DFT results

GeBiSbTe4 [I-4m2] by PET-MAD-S 1.6 (machine-learned potential) (remark: without LO-TO splitting) => highest optical phonon frequency at Γ 112 cm-1
LaB6 [Pm-3m], at 8 gigapascals by MACE-MPA-0 (machine-learned potential) => V/N 10.0 Å³/atom [measured: LaB6 (Pm-3m) at ambient pressure: volume 10.26 Å³/atom (diffraction)]
AuSbS2 [C2/m], at 2 GPa by PBE+D3(BJ) => DOS at the Fermi level 0.242 states/eV per atom
SnNbPb2O6 [I4/m] by TPSS => near-Fermi-level density of states (DOS, window half-width ≈ 0.2 eV) 0.546 states/eV per atom